Crystal	Symmetry	System	Functional	Remark	Average volume per atom [Å^3/atom]	measured
FePd	Pm-3m	-	DFT-r2SCAN	not the ground state	14.1	-
ordered AlAs0.5Sb0.5	P-4m2	-	DFT-PBE	-	26.8	-
GeSi3O8	P2/m	+2% biaxial strain in the (001) plane	rigid-ion Morse (force field)	-	8.8	-
VWHf2O8	Cmmm	(100) biaxial strain, ε = +2%	DFT-r2SCAN	-	12.3	-
SnTiBa2O6	Pmm2	-0.8% uniaxial strain parallel to [001]	DFT-r2SCAN	-	13.5	-
Ge2Sb4Se3Te5	R3m	-	rev-vdW-DF2	-	29.1	-
AlTi2O4	Fd-3m	under 6 GPa pressure	PET-OMat-S (machine-learned potential)	-	10.1	-
AgLiBrI	R3m	-	DFT-PBE	-	26.3	-
AlGaIn2P4	R3m	+2.4% uniaxial strain parallel to [11-20]	PET-MAD-S 1.6+D3(BJ) (machine-learned potential)	-	22.9	-
CdMg4S5	P3m1	-	PET-OMat-S (machine-learned potential)	-	23.7	-
ordered MgS0.25Se0.75	P-6m2	-	DFT (LDA)	-	23.4	-
PbSnMgBr6	P312	-	DFT-PBEsol	-	31.1	-
PdCu7In4	P-3m1	-	DFT-PBEsol	-	14.8	-
MoB	I41/amd	(100) biaxial strain, ε = +1%	PET-OMAD-S (machine-learned potential)	-	10.3	unstrained MoB (I41/amd): volume 10.23 Å³/atom (diffraction)
AlTlPAs	Pmm2	-	DFT-r2SCAN	-	25.0	-
CaBa2B2O6	C2/m	(001) biaxial strain, ε = -2%	DFT-PBEsol	-	13.4	unstrained CaBa2B2O6 (C2/m): volume 13.76 Å³/atom (diffraction)
39R-SiC	R3m	+1.5% uniaxial strain parallel to [0001]	DFT-PBEsol	-	10.5	unstrained SiC (P3m1): volume 10.33 Å³/atom (diffraction)
ordered NbAs0.75P0.25	C2	(010) biaxial strain, ε = +0.8%	PET-MAD-S 1.6+D3(BJ) (machine-learned potential)	-	17.0	-
ordered InP0.5As0.5	P-4m2	-	DFT-r2SCAN	-	27.1	-
Sc2InGaO6	R3	-1.5% uniaxial strain along [1-100]	PET-OMAD-S (machine-learned potential)	-	11.4	-
NbLuO4	P-4m2	-	DFT-PBEsol	-	10.8	-
Cs2NaAlCl6	Fm-3m	-	vdW-DF2	-	28.8	-
SrSbP	P4/nmm	+2.4% biaxial strain in the (001) plane	DFT-r2SCAN	-	30.3	-
AlCuCl4	P-42c	+0.5% uniaxial strain parallel to [001]	MACE-MPA-0+D3(BJ) (machine-learned potential)	-	24.2	unstrained AlCuCl4 (Pna21): volume 25.06 Å³/atom (293 K, diffraction)